Simulation summary

According to r²SCAN, hexagonal Au2In2Sn [No. 194] has a volume per atom of 23 Å³/atom. According to r²SCAN, hexagonal TaPd3 [No. 194] has a volume per atom of 15 Å³/atom. In experiments on TaPd3 (I4/mmm), the volume is 15.01 Å³/atom (diffraction). At the r²SCAN level, Tc3Pd4 [P63/m] shows a volume per atom of 15 Å³/atom. According to r²SCAN, tetragonal HfHg [No. 129] has a volume per atom of 22 Å³/atom. At the r²SCAN level, tetragonal Ir5Cd2GaB2 [No. 127] shows a volume per atom of 13 Å³/atom. At the HSEsol level, tetragonal AgIn3As2Se2 [No. 115] shows a volume per atom of 27 Å³/atom. According to r²SCAN, monoclinic Cu2ZnSiSe3S [No. 8] has a volume per atom of 20 Å³/atom. At the r²SCAN level, hexagonal TiAlB4 [No. 191] shows a volume per atom of 9 Å³/atom. According to r²SCAN, trigonal BaCuAl3Si3O12 [No. 147] has a volume per atom of 14 Å³/atom. At the r²SCAN level, triclinic RbGa4O(OH)3F8 [No. 1] shows a volume per atom of 13 Å³/atom. At the r²SCAN+rVV10 level, tetragonal HfRe2N6 [No. 141] shows a volume per atom of 27 Å³/atom. According to HSE, hexagonal Hf2N2Te [No. 194] has a volume per atom of 16 Å³/atom. At the r²SCAN level, trigonal TlGeSbO6 [No. 149] shows a volume per atom of 12 Å³/atom. At the r²SCAN+rVV10 level, tetragonal Hf2NiSb2 [No. 122] shows a volume per atom of 21 Å³/atom. At the r²SCAN level, monoclinic CaLaGaHfO6 [No. 7] shows a volume per atom of 12 Å³/atom. At the r²SCAN+U level, orthorhombic Ca12Cr11TaO48 [No. 21] shows a volume per atom of 14 Å³/atom.